Q: What does DFT (r2SCAN) give for the thallium chromium selenide TlCrSe2 in P-3m1 (remark: the magnetic order is undecided)?
A: The maximum on-site magnetic moment is 2.98 μB, the magnetic polarization J is 0.00 T and the energy by which FM order is favored over the best competing order is -2 meV per magnetic atom.

Task: estimate the r2SCAN+U result for the lithium copper cobalt oxide Li5Cu3Co2O10 in C2/m.
Answer: maximum on-site magnetic moment 1.00 μB, magnetic polarization J 0.00 T and energy by which FM order is favored over the best competing order -20 meV per magnetic atom

Task: estimate the DFT (r2SCAN) result for the Zr-Tc-Co compound Zr2Tc3Co in R-3m (remark: the magnetic order is undecided).
Answer: maximum on-site magnetic moment 1.56 μB, magnetic polarization J 0.21 T, Fermi-level spin polarization magnitude 18 % and energy by which FM order is favored over the best competing order 9 meV per magnetic atom

Task: estimate the DFT (r2SCAN) result for the Ti-Nb compound Ti3Nb in Cmcm.
Answer: maximum on-site magnetic moment 0.87 μB, magnetic polarization J 0.00 T and Fermi-level spin polarization magnitude 0.0 %

Q: What does DFT (r2SCAN) give for Ti3CO in P3m1?
A: The maximum on-site magnetic moment is 0.54 μB, the magnetic polarization J is 0.00 T, the Fermi-level spin polarization magnitude is 0.0 % and the energy by which FM order is favored over the best competing order is -11.7 meV per magnetic atom.

Q: What does DFT (r2SCAN) give for the lithium chromium sulfide LiCrS2 in P-3m1?
A: The maximum on-site magnetic moment is 2.69 μB and the magnetic polarization J is 0.00 T.
In the lab, it shows an ordered moment of 2.26 μB (for Cr, powder neutron diffraction).

Task: estimate the DFT (r2SCAN) result for the lithium copper tantalum oxide Li3Cu2TaO6 in C2/c.
Answer: maximum on-site magnetic moment 0.57 μB, magnetic polarization J 0.00 T and energy by which FM order is favored over the best competing order -107 meV per magnetic atom

Task: estimate the DFT (r2SCAN) result for the sodium gallium titanium oxide NaGaTi2O2 in P-6m2 (remark: the magnetic order is undecided).
Answer: maximum on-site magnetic moment 0.42 μB, magnetic polarization J 0.22 T, Fermi-level spin polarization magnitude 39 % and energy by which FM order is favored over the best competing order 1 meV per magnetic atom

Q: What does r2SCAN+U give for the zinc nickel oxide ZnNiO2 in Fd-3m?
A: The maximum on-site magnetic moment is 1.69 μB, the magnetic polarization J is 0.00 T and the energy by which FM order is favored over the best competing order is -5 meV per magnetic atom.

Task: estimate the DFT (r2SCAN) result for the La-Ni-Cu compound LaNi4Cu in P-6m2.
Answer: maximum on-site magnetic moment 0.34 μB, magnetic polarization J 0.14 T, Fermi-level spin polarization magnitude 55 % and energy by which FM order is favored over the best competing order 14 meV per magnetic atom

Q: What does r2SCAN+rVV10 give for the sodium manganese antimonide NaMnSb in P4/nmm?
A: The maximum on-site magnetic moment is 4.14 μB, the magnetic polarization J is 0.00 T and the energy by which FM order is favored over the best competing order is -338 meV per magnetic atom.
In experiments on NaMnSb (P4/nmm), the ordered moment is 4.08 μB (for Mn, at 24 K, by neutron diffraction).

Task: estimate the DFT (r2SCAN) result for Eu3ErGa2 in Pmc21 (remark: 4f moments left out; the magnetic order is undecided).
Answer: maximum on-site magnetic moment 6.93 μB, magnetic polarization J 0.47 T, Fermi-level spin polarization magnitude 20 % and energy by which FM order is favored over the best competing order -11 meV per magnetic atom

Q: What does DFT (r2SCAN) give for the protactinium antimonide PaSb in R-3m?
A: The maximum on-site magnetic moment is 1.15 μB, the magnetic polarization J is 0.00 T, the Fermi-level spin polarization magnitude is 0.0 % and the energy by which FM order is favored over the best competing order is -127 meV per magnetic atom.

Q: What does DFT (r2SCAN) give for RuB8O6 in P-3?
A: The maximum on-site magnetic moment is 1.47 μB, the magnetic polarization J is 0.00 T, the Fermi-level spin polarization magnitude is 0.0 % and the energy by which FM order is favored over the best competing order is -28 meV per magnetic atom.

Task: estimate the DFT (r2SCAN) result for the neptunium sulfide NpS2 in Fm-3m.
Answer: maximum on-site magnetic moment 2.96 μB, magnetic polarization J 0.51 T and energy by which FM order is favored over the best competing order 10 meV per magnetic atom

Q: What does DFT (r2SCAN) give for the technetium cobalt germanide Tc6CoGe in Pmm2?
A: The maximum on-site magnetic moment is 1.18 μB, the magnetic polarization J is 0.00 T, the Fermi-level spin polarization magnitude is 0.0 % and the energy by which FM order is favored over the best competing order is -27 meV per magnetic atom.

Task: estimate the DFT (r2SCAN) result for the iridium sulfide Ir3S8 in R-3.
Answer: maximum on-site magnetic moment 0.22 μB, magnetic polarization J 0.00 T and energy by which FM order is favored over the best competing order -17 meV per magnetic atom

Task: estimate the r2SCAN+rVV10 result for CoSb2O3Br2 in P-1.
Answer: maximum on-site magnetic moment 2.48 μB, magnetic polarization J 0.00 T and energy by which FM order is favored over the best competing order -8 meV per magnetic atom

Task: estimate the rev-vdW-DF2 result for AsBrCl4 in F-43m (remark: the magnetic order is undecided).
Answer: maximum on-site magnetic moment 0.57 μB, magnetic polarization J 0.03 T, Fermi-level spin polarization magnitude 84 % and energy by which FM order is favored over the best competing order 4.5 meV per magnetic atom

Task: estimate the DFT (r2SCAN) result for the V-Ru compound V2Ru in P-3m1.
Answer: maximum on-site magnetic moment 0.58 μB, magnetic polarization J 0.00 T, Fermi-level spin polarization magnitude 0.0 % and energy by which FM order is favored over the best competing order -3 meV per magnetic atom

Task: estimate the r2SCAN+U result for MgCrMoO4 in P-4m2 (remark: the magnetic order is undecided).
Answer: maximum on-site magnetic moment 2.44 μB, magnetic polarization J 0.00 T and energy by which FM order is favored over the best competing order -142 meV per magnetic atom

Q: What does DFT (r2SCAN) give for Ni2Si5P7 in C2?
A: The maximum on-site magnetic moment is 0.29 μB, the magnetic polarization J is 0.00 T and the energy by which FM order is favored over the best competing order is -10 meV per magnetic atom.

Q: What does r2SCAN+U give for Li3MoF6 in R32?
A: The maximum on-site magnetic moment is 1.61 μB, the magnetic polarization J is 0.00 T and the energy by which FM order is favored over the best competing order is -92 meV per magnetic atom.

Task: estimate the r2SCAN+rVV10 result for TaTe2 in R3m.
Answer: maximum on-site magnetic moment 0.46 μB, magnetic polarization J 0.00 T and energy by which FM order is favored over the best competing order -13.4 meV per magnetic atom

Task: estimate the DFT (r2SCAN) result for the Yb-Tl compound Yb2Tl in P6_3/mmc (remark: the magnetic order is undecided).
Answer: maximum on-site magnetic moment 0.12 μB, magnetic polarization J 0.04 T, Fermi-level spin polarization magnitude 18 % and energy by which FM order is favored over the best competing order 0.2 meV per magnetic atom

Task: estimate the DFT (r2SCAN) result for mackinawite (FeS) in P4/nmm.
Answer: maximum on-site magnetic moment 2.95 μB, magnetic polarization J 0.00 T and energy by which FM order is favored over the best competing order -359 meV per magnetic atom
In experiments on FeS (hexagonal), the ordered moment is 4 μB (for Fe, neutron diffraction).

Task: estimate the DFT (r2SCAN) result for La4Bi3 in I-43d.
Answer: maximum on-site magnetic moment 0.30 μB, magnetic polarization J 0.13 T, Fermi-level spin polarization magnitude 8 % and energy by which FM order is favored over the best competing order 15 meV per magnetic atom

Q: What does DFT (r2SCAN) give for Li6Cu5CoO12 in C2/m (remark: the magnetic order is undecided)?
A: The maximum on-site magnetic moment is 0.37 μB, the magnetic polarization J is 0.05 T, the Fermi-level spin polarization magnitude is 16 % and the energy by which FM order is favored over the best competing order is -18 meV per magnetic atom.

Q: What does r2SCAN+D3 give for TaAs2S2 in R3m?
A: The maximum on-site magnetic moment is 0.26 μB, the magnetic polarization J is 0.06 T, the Fermi-level spin polarization magnitude is 36 % and the energy by which FM order is favored over the best competing order is 0.0 meV per magnetic atom.

Task: estimate the DFT (r2SCAN) result for the Ba-Y-Mg compound Ba2Y5Mg6 in P4/mmm (remark: the magnetic order is undecided).
Answer: maximum on-site magnetic moment 0.14 μB, magnetic polarization J 0.02 T, Fermi-level spin polarization magnitude 3 % and energy by which FM order is favored over the best competing order 3 meV per magnetic atom

Task: estimate the r2SCAN+U result for the lithium molybdenum oxide Li2MoO3 in C2/m.
Answer: maximum on-site magnetic moment 1.01 μB, magnetic polarization J 0.00 T and energy by which FM order is favored over the best competing order -100 meV per magnetic atom

Q: What does r2SCAN+rVV10 give for KVOBr2 in P4/mmm (remark: the magnetic order is undecided)?
A: The maximum on-site magnetic moment is 1.50 μB, the magnetic polarization J is 0.22 T, the Fermi-level spin polarization magnitude is 100 % and the energy by which FM order is favored over the best competing order is 0.0 meV per magnetic atom.